DFT results

Compound; Space group; System; Functional; Calculated bandgap [eV]; lab value
InAl3P2As2; Pm, no. 6; -; HSE; 1.80; -
Mg8S6SeTe; Cm, no. 8; -; PBE0@PBE; 3.39; -
BeZnO2; I-42d; (110) surface, 7.6 Å film; HSE06@PBE; 4.38; -
AuCuSn8; C222; (100) surface, 6.7 Å film; GGA-PBE; 0.00; -
Li4Cl3Br; C2/m; -; LDA; 5.32; -
hexagonal Li3P; P6_3/mmc, no. 194; (10-10) face, 3.6 Å thin film; HSE; 1.48; -
In3Ga3Al2Sb8; Cm; -; LDA; 0.00; -
AlInCs2Br4Cl2; I4/mmm, no. 139; -; HSE; 2.72; -
HfS2; P6_3mc, no. 186; isolated sheet, number of layers: 1; LDA; 1.01; bulk HfS2 (phase not stated): band gap 1.96 eV (single crystal, 298 K, indirect, E perpendicular to c, optical transmission)
zinc-blende GaP; -; (1 1 0) face, 5.8 Å thin film; HSE06@PBE; 1.00; bulk GaP (zincblende, F-43m): band gap 2.3 eV (300 K)
CdZnSSe; P3m1; (11-20) surface, 8.2 Å film; GGA-PBE; 1.81; Cd0.5Zn0.5S0.5Se0.5 (wurtzite, P63mc): band gap 2.45 eV (film, 300 K, optical transmission)
CdZnSb3I; Cc; -; LDA; 0.88; -